First-principles data

hybrid DFT (HSE06) run on Ge2HfTe2Ti (P4mm, tetragonal) finished: calculated energy band gap = 0.00 eV
optB86b-vdW run on La2TaNb3Ir4 (C222) finished: calculated energy band gap = 0.00 eV
DFT (r2SCAN) run on Na2S3SeSiSr (P1, triclinic), using the SrAg2SiS3Se cell parameters finished: calculated energy band gap = 3.07 eV
hybrid DFT (HSE06) run on NiCu (Amm2) finished: calculated energy band gap = 0.00 eV
LDA (VWN) run on I3In2Na (Immm, orthorhombic) finished: calculated energy band gap = 1.54 eV
DFT (r2SCAN) run on scandium dioxide (P-1, triclinic), under uniaxial strain of +3% in the [001] direction, other dimensions fixed finished: calculated energy band gap = 0.00 eV
hybrid DFT (HSE06) run on Ti2IrAl2 (P-1) finished: calculated energy band gap = 0.00 eV
DD-RSH-CAM run on BeCd4Se3Te2 (Imm2, orthorhombic), P = 3 GPa finished: calculated energy band gap = 1.82 eV
AM05 run on Ag3F7Sn (Cm, monoclinic), P = 8 GPa finished: calculated energy band gap = 0.53 eV
LDA+U run on Fe2O5Sr3 (Immm, orthorhombic), P = 2 GPa finished: calculated energy band gap = 0.00 eV
r²SCANh run on SnGeSe4 (C2), -2% uniaxial strain along [100] finished: calculated energy band gap = 2.43 eV
N12 run on TaAu3 (I4/mmm) finished: calculated energy band gap = 0.00 eV
hybrid DFT (HSE06) run on InN4ScY2 (Cmmm, orthorhombic), P = 2.5 GPa finished: calculated energy band gap = 1.91 eV
hybrid DFT (HSE06) run on aluminum nitride (F-43m, cubic), under uniaxial strain of -3% in the [110] direction, other dimensions fixed finished: calculated energy band gap = 4.41 eV; vs expt.: unstrained AlN (zincblende, F-43m): band gap 5.34 eV
HSE06+D3(BJ) run on HfSSe5Ti2 (P3m1, trigonal) (remark: doubtful) finished: calculated energy band gap = 0.23 eV
hybrid DFT (HSE06) run on lithium nitride (Pm-3m, cubic) finished: calculated energy band gap = 1.72 eV; vs expt.: Li3N (P6/mmm): band gap 2.2 eV (300 K)
DFT (r2SCAN) run on CsCl-type cobalt monosilicide (Pm-3m, cubic), ε_biax = -2.25% in the (001) plane, all other strains zero finished: calculated energy band gap = 0.00 eV
DD-PBE0 run on BaCaFSb (P4/nmm, tetragonal), using the BaCaAsF cell parameters finished: calculated energy band gap = 1.93 eV
hybrid DFT (HSE06) run on Mn3Pb (P63/mmc, hexagonal) finished: calculated energy band gap = 0.00 eV
r²SCANh run on germanium monosulfide (Pmn21, orthorhombic) finished: calculated energy band gap = 1.25 eV; vs expt.: GeS (orthorhombic layered alpha-GeS, Pnma): band gap 1.69 eV (0 K, optical absorption)
hybrid DFT (HSE06) run on HfS2Se4Sn2 (P3m1, trigonal) finished: calculated energy band gap = 1.08 eV
DD-r²SCANH run on Br4CaCl2Mn (C2, monoclinic) finished: calculated energy band gap = 1.48 eV
HSEsol+SOC run on C2NbSi (P63mc, hexagonal) finished: calculated energy band gap = 0.00 eV
hybrid DFT (HSE06) run on NaAlPH (P63mc), at 2.5 GPa finished: calculated energy band gap = 3.08 eV
hybrid DFT (HSE06) run on Au4SnSiBi4 (Pm), +1.5% biaxial strain in the (001) plane finished: calculated energy band gap = 0.00 eV
evGW0@PBEsol run on CdO6SeTi (P312, trigonal), using the CdTiTeO6 cell parameters finished: calculated energy band gap = 3.06 eV
hybrid DFT (HSE06) run on Rb2NaHgF6 (Fm-3m) finished: calculated energy band gap = 0.00 eV
hybrid DFT (HSE06) run on AsBePSn (I212121, orthorhombic) finished: calculated energy band gap = 1.37 eV
LC-ωPBE+SOC run on Cs4Zn2SnSi (Amm2) finished: calculated energy band gap = 4.63 eV
MS1 run on GaAl2BN4 (I-4), at 4 GPa finished: calculated energy band gap = 3.64 eV
HISS+SOC run on O4Sb2Sr (C2/m, monoclinic) finished: calculated energy band gap = 4.34 eV
hybrid DFT (HSE06) run on C2O2Rb (C2/m, monoclinic) finished: calculated energy band gap = 4.20 eV